Q: What does r2SCAN give for HfPdCu (I4mm)?
A: The volume is 15.9 Å3/atom.

Task: estimate the LAK result for orthorhombic HfSi (Cmmm).
Answer: volume 17.9 Å3/atom
Experimentally, HfSi (Pnma) has a volume of 16.97 Å³/atom (diffraction).

Q: What does PBEsol give for HgMg2Zn2SeTe4 (Cm) (+1% biaxial strain in the (010) plane)?
A: The volume is 30.4 Å3/atom.

Task: estimate the PBEsol result for cubic FeRh2In (Pm-3m).
Answer: bulk modulus K 196 GPa